## Ba2Ge in Pnma, orthorhombic, 300 K
r2SCAN meta-GGA results
50% quantile of the κ_L-weighted phonon frequency distribution for a 100 nm grain size: 32 cm⁻¹
90% quantile of the κ_L-weighted phonon frequency distribution for a 100 nm grain size: 88 cm⁻¹

## HfRuIrAl in F-43m, holes
HSE06 with spin–orbit coupling results
thermopower at 600 K for a doping level of 1e+18 cm⁻³: 282 μV/K
thermopower at 600 K for a doping level of 1e+19 cm⁻³: 249 μV/K
thermopower at 600 K for a doping level of 1e+20 cm⁻³: 102 μV/K

## Nb2FePtSn2 in I-42d, tetragonal, 600 K
r2SCAN meta-GGA results
upper cut-off frequency enclosing 50% of the integrated spectral thermal conductivity κ(ω): 56 cm⁻¹
upper cut-off frequency enclosing 90% of the integrated spectral thermal conductivity κ(ω): 163 cm⁻¹

## ZnNiAlO4 in C2/c, monoclinic, 300 K
r²SCAN+U results
50% quantile of the κ_L-weighted phonon frequency distribution for a 100 nm grain size: 115 cm⁻¹
90% quantile of the κ_L-weighted phonon frequency distribution for a 100 nm grain size: 304 cm⁻¹

## Ge(BF4)2 in C2, monoclinic
r²SCAN+rVV10 and r²SCAN results
maximum thickness-shear electromechanical coupling coefficient k²: 19.1 %
maximum clamped-film piezoelectric constant e_31,f: 0.75 C m⁻²
maximum piezoelectric energy-harvesting figure of merit (FOM): 3.7 GPa

## K3MnCrO8 in R3m, rhombohedral
r²SCAN with spin–orbit coupling results
remark: The undoped crystal's own electrons and holes change the coefficient by 10 μV/K or more up to 10¹⁹ per cm³ at 900 K, and the second set's often at heavier doping and lower temperature too. Those values hang on the gap, and on giving electrons and holes the same relaxation time. r2SCAN usually makes a gap too narrow. HSE06 gives these bands a gap of 2.05 eV
a-axis Seebeck coefficient α_a (undoped, T = 600 K): 712 μV/K
a-axis Seebeck coefficient α_a (undoped, T = 900 K): 478 μV/K
S_c (undoped, 600 K): 850 μV/K
S_c (undoped, 900 K): 586 μV/K

## CaAl2Ge2O8 in P-3, at 600 K
r2SCAN meta-GGA results
50% quantile of the κ_L-weighted phonon frequency distribution for a 100 nm grain size: 75 cm⁻¹
90% quantile of the κ_L-weighted phonon frequency distribution for a 100 nm grain size: 300 cm⁻¹

## AsOF in Cc, monoclinic
r²SCAN+rVV10 and r²SCAN results
elastic stiffness constant C44: 11.1 GPa
elastic stiffness constant C55: 3.7 GPa
elastic stiffness constant C66: 3.6 GPa
elastic stiffness constant C15: 2.0 GPa
elastic stiffness constant C25: -0.7 GPa
elastic stiffness constant C35: -4.3 GPa

## Ag2HfTeO6 in R3, rhombohedral, holes in the valence band
HSE06 with spin–orbit coupling results
thermopower at room temperature for a doping level of 1e+18 cm⁻³: 779 μV/K
thermopower at room temperature for a doping level of 1e+19 cm⁻³: 580 μV/K
thermopower at room temperature for a doping level of 1e+20 cm⁻³: 382 μV/K
thermopower at room temperature for a doping level of 1e+21 cm⁻³: 188 μV/K

## SrHfSi2O7 in C2
r2SCAN meta-GGA results
remark: signs depend on the cell's orientation
piezoelectric matrix element e14 (stress-charge form): 0.43 C m⁻²
piezoelectric matrix element e16 (stress-charge form): 0.54 C m⁻²
piezoelectric matrix element e21 (stress-charge form): 0.01 C m⁻²
piezoelectric matrix element e22 (stress-charge form): -0.22 C m⁻²
piezoelectric matrix element e23 (stress-charge form): -0.29 C m⁻²
piezoelectric matrix element e25 (stress-charge form): 0.03 C m⁻²

## 3R-ZrCl2, 300 K
r²SCAN+rVV10 results
lattice heat conductivity: 25 W m⁻¹ K⁻¹
lattice thermal conductivity κ_pure of isotopically pure material: 28 W m⁻¹ K⁻¹
phonon thermal conductivity κ_ph in grains of size 100 nm: 14 W m⁻¹ K⁻¹
thermal diffusivity of the lattice: 14 mm²/s
C_V per unit volume: 1.76 MJ/(m³ K)
anharmonic linewidth/frequency (heat-capacity-weighted, %): 0.37

## ordered Hf0.5Ti0.5O2 in P2_12_12, orthorhombic, holes in the valence band
r²SCAN with spin–orbit coupling results
maximum PF/τ at room temperature: 18 ×10¹⁰ W/(m K² s)
maximum PF/τ at 600 K: 36 ×10¹⁰ W/(m K² s)
maximum PF/τ at 900 K: 43 ×10¹⁰ W/(m K² s)

## GeNb2O6 in C2/c, electrons
HSE06 with spin–orbit coupling results
thermopower at 900 K for a doping level of 1e+18 cm⁻³: -787 μV/K
thermopower at 900 K for a doping level of 1e+19 cm⁻³: -588 μV/K
thermopower at 900 K for a doping level of 1e+20 cm⁻³: -391 μV/K
thermopower at 900 K for a doping level of 1e+21 cm⁻³: -196 μV/K

## Ga5As3S3 in Pmm2, orthorhombic, 600 K
r2SCAN meta-GGA results
median speed of the phonons responsible for heat conduction along the hardest heat-flow direction: 1.5 km s⁻¹
median lifetime of the phonons responsible for heat conduction along the hardest heat-flow direction: 30 ps

## BaMg2O3 in Immm, orthorhombic, holes in the valence band
HSE06 with spin–orbit coupling results
thermopower at 600 K for a doping level of 1e+18 cm⁻³: 670 μV/K
thermopower at 600 K for a doping level of 1e+19 cm⁻³: 473 μV/K
thermopower at 600 K for a doping level of 1e+20 cm⁻³: 290 μV/K
thermopower at 600 K for a doping level of 1e+21 cm⁻³: 174 μV/K

## ZrPtGe in F-43m, cubic
r2SCAN meta-GGA results
phonon frequency ω of the mode with the highest Raman intensity: 211 cm⁻¹
percentage of the total Raman spectral area in the strongest line: 96
Raman efficiency (strongest line): 6000 ×10⁻⁹ per cm per sr
total Raman scattering efficiency: 6300 ×10⁻⁹ per cm per sr
orientationally averaged clamped-ion permittivity: 15.84

## SrCaCo(PO4)2 in P-1, at 600 K
r²SCAN+U results
median phonon mean free path for heat conduction: 7.7 nm
median group velocity v_g of the heat carriers: 2.8 km s⁻¹
κ-weighted median phonon relaxation time: 2.3 ps

## GdCr3(BO3)4 in R32, rhombohedral, 600 K
r²SCAN+U results
median phonon mean free path for heat conduction: 7.2 nm
median group velocity v_g of the heat carriers: 2.9 km s⁻¹
κ-weighted median phonon relaxation time: 2.6 ps

## HoIrGe2 in Immm
r2SCAN meta-GGA results
one-dimensional rms displacement of Ho atoms at 298 K: 0.081 angstrom
one-dimensional rms displacement of Ir atoms at 298 K: 0.065 angstrom
one-dimensional rms displacement of Ge atoms at 298 K: 0.080 angstrom

## Sr2ZnPN in P2_1/m, monoclinic, 300 K
r2SCAN meta-GGA results
lattice heat conductivity: 4.4 W m⁻¹ K⁻¹
lattice thermal conductivity κ_pure of isotopically pure material: 4.5 W m⁻¹ K⁻¹
phonon thermal conductivity κ_ph in grains of size 100 nm: 3.0 W m⁻¹ K⁻¹
thermal diffusivity of the lattice: 2.6 mm²/s
C_V per unit volume: 1.73 MJ/(m³ K)
anharmonic linewidth/frequency (heat-capacity-weighted, %): 1.6

## Hf2C in Fd-3m, cubic
r2SCAN meta-GGA results
λ: 0.18
proportion of the total e-ph coupling strength λ carried by the three lowest-lying branches: 17 %
superconducting transition temperature: 0.00 K
superconducting critical temperature T_c (anisotropic calculation): 0.00 K
γ (with electron-phonon mass enhancement): 2.9 mJ/(K² mol of formula units)
sum of the spin-up and spin-down DOS at the Fermi energy: 0.35 per eV per atom

## BiCrSbO6 in P4_2nm, tetragonal, 300 K
r²SCAN+U results
upper cut-off frequency enclosing 50% of the integrated spectral thermal conductivity κ(ω): 58 cm⁻¹
upper cut-off frequency enclosing 90% of the integrated spectral thermal conductivity κ(ω): 170 cm⁻¹

## Zn3Al2Te6 in R3
r2SCAN meta-GGA results
ordinary refractive index: 2.703
n_c: 2.744

## Ba2HfTe2S2 in I4/mmm, tetragonal, mobile electrons
HSE06 with spin–orbit coupling results
maximum PF/τ at room temperature: 6.7 ×10¹⁰ W/(m K² s)
maximum PF/τ at 600 K: 13 ×10¹⁰ W/(m K² s)
maximum PF/τ at 900 K: 19 ×10¹⁰ W/(m K² s)

## KH2PO4 in P-1, triclinic, mobile electrons
HSE06 with spin–orbit coupling results
thermopower at 900 K for a doping level of 1e+18 cm⁻³: -552 μV/K
thermopower at 900 K for a doping level of 1e+19 cm⁻³: -355 μV/K
thermopower at 900 K for a doping level of 1e+20 cm⁻³: -170 μV/K

## FeCr2S4 in C2/m, monoclinic
r2SCAN meta-GGA results
formation energy from the elements: -0.90 eV/atom
experiment: FeCr2S4 (Fd-3m): formation enthalpy = -488.4 kJ/mol, or -0.7231 eV/atom (powder, 298.15 K, solid-state galvanic cell EMF)

## MnTaO4 in P-1, triclinic
r²SCAN+U and HSE06 results
frequency of the strongest IR mode: 531 cm⁻¹
intensity of the strongest IR band: 1064 km/mol
total integrated IR intensity: 7873 km/mol
highest infrared-active longitudinal optical mode frequency: 866 cm⁻¹

## EuCuP in P6_3/mmc, hexagonal
r2SCAN meta-GGA results
phonon free energy at 50 K: 30 meV per atom
phonon free energy at 100 K: 26 meV per atom
phonon free energy at 200 K: 6 meV per atom
phonon free energy at 298 K: -25 meV per atom
phonon free energy at 600 K: -163 meV per atom
phonon free energy at 1000 K: -404 meV per atom

## Hf2Si in I4/mcm, tetragonal
r2SCAN meta-GGA results
maximum phonon wavenumber: 350 cm⁻¹
DOS-weighted average phonon frequency ω_av: 192 cm⁻¹
Debye temperature from the mean phonon frequency: 368 K
width of the widest forbidden frequency range between phonon bands: 98 cm⁻¹
phonon zero-point energy E_ZP: 35.7 meV per atom
c_V(298 K): 0.178 J g⁻¹ K⁻¹

## InSeS in P2_1/c, monoclinic
r²SCAN+rVV10 and r²SCAN results
Frohlich constant for electrons: 0.912
conduction-band polaron binding energy: 26 meV
polaron mass for electrons: 0.58 m₀
hole Fröhlich coupling constant: 1.54
hole polaron stabilization energy: 46 meV
effective mass of the hole polaron: 1.5 m₀

## Y2RhSbO7 in Imma, orthorhombic, mobile electrons
r²SCAN with spin–orbit coupling results
thermopower at room temperature for a doping level of 1e+18 cm⁻³: -470 μV/K
thermopower at room temperature for a doping level of 1e+19 cm⁻³: -276 μV/K
thermopower at room temperature for a doping level of 1e+20 cm⁻³: -117 μV/K
thermopower at room temperature for a doping level of 1e+21 cm⁻³: -62 μV/K

## BaMg3TiN4 in Cm, monoclinic, 300 K
r2SCAN meta-GGA results
upper cut-off frequency enclosing 50% of the integrated spectral thermal conductivity κ(ω): 70 cm⁻¹
upper cut-off frequency enclosing 90% of the integrated spectral thermal conductivity κ(ω): 308 cm⁻¹